According to PET-OMat-S (machine-learned potential), AuSn [Immm] has a volume of 24 Å³ per atom. Experimentally, AuSn (P63/mmc) has a volume of 22.35 Å³/atom (diffraction).

At the GGA-PBEsol level, Nb2Mn2FeAl [Cmcm] shows a volume of 13 Å³ per atom.

According to HSE06+D3(BJ), C12H12S4 [P21/c] (at 4 GPa) (remark: doubtful: the cell isn't fully relaxed) has a volume of 8 Å³ per atom. As measured, C12H12S4 (P21/c) at ambient pressure has a volume of 10.66 Å³/atom (296 K, diffraction).

According to GGA-PBEsol, FePd3Pt5 [Imm2] (spins alternating (001) planes) has a volume of 15 Å³ per atom.

At the rev-vdW-DF2 level, SnPt4S7Se3 [P3m1] (at 6 GPa) shows a volume of 18 Å³ per atom.

According to rev-vdW-DF2, B1 TaC (-1.2% biaxial strain in the (111) plane) has a volume of 11 Å³ per atom. As measured, unstrained TaC (Fm-3m) has a volume of 11.04 Å³/atom (diffraction).

According to HSE12s+SOC, CaMg [Pm-3m] has a volume of 32 Å³ per atom.

At the GGA-PBEsol level, TaTiAl10 [R-3] (-1.5% biaxial strain in the (11-20) plane) shows a volume of 16 Å³ per atom.

At the GGA-PBEsol level, ScSF [P6_3/mmc] shows a volume of 14 Å³ per atom.

At the SevenNet-0 (machine-learned potential) level, Ag3CuS2 [I41/a] shows a volume of 20 Å³ per atom. In experiments on Ag3CuS2 (I41/amd), the volume is 18.41 Å³/atom (diffraction).

At the r²SCAN+D3(BJ) level, PbH4 [C2/c] (at 2 GPa) shows a volume of 12 Å³ per atom.

At the GGA-PBEsol level, BaSrCa4P2Bi2 [I4mm] shows a volume of 35 Å³ per atom.

At the GFN1-xTB (tight binding) level, In3Ga2N4As [I-4m2] shows a volume of 17 Å³ per atom.

According to MACE-MPA-0 (machine-learned potential), CrRh4 [I4/m] (-2% biaxial strain in the (001) plane) has a volume of 14 Å³ per atom.

At the r²SCAN+rVV10 level, ScGeNO2 [Imma] shows a volume of 10 Å³ per atom.

At the PBEsol+D3(BJ)-ATM level, delafossite LaCuO2 (-1.6% biaxial strain in the (10-10) plane) shows a volume of 17 Å³ per atom. Experimentally, unstrained LaCuO2 (R-3m) has a volume of 18.10 Å³/atom (diffraction).

According to PET-OMAD-S (machine-learned potential), 21H-SiC [P3m1] has a volume of 10 Å³ per atom. As measured, SiC (R3m) has a volume of 10.36 Å³/atom (diffraction).

At the GGA-PBEsol level, MgTiF6 [Fm-3m] shows a volume of 14 Å³ per atom.

At the r²SCAN level, VMnGaC [P-3m1] shows a volume of 12 Å³ per atom.

At the PET-OMat-S (machine-learned potential) level, Ga3BN3P [Cm] shows a volume of 12 Å³ per atom.

At the r²SCAN level, La3CuZrS7 [P6_3] shows a volume of 24 Å³ per atom.

According to r²SCAN, β-MoSi2 has a volume of 13 Å³ per atom. Experiment gives MoSi2 (I4/mmm) a volume of 13.42 Å³/atom (diffraction).

According to r²SCAN, TaCo2 [Fd-3m] (remark: doubtful) has a volume of 13 Å³ per atom. Experiment gives it a volume of 12.59 Å³/atom (diffraction).

At the PET-OMAD-S (machine-learned potential) level, Ca2Pd3AgGa4 [P-4m2] (+1% biaxial strain in the (001) plane) shows a volume of 19 Å³ per atom.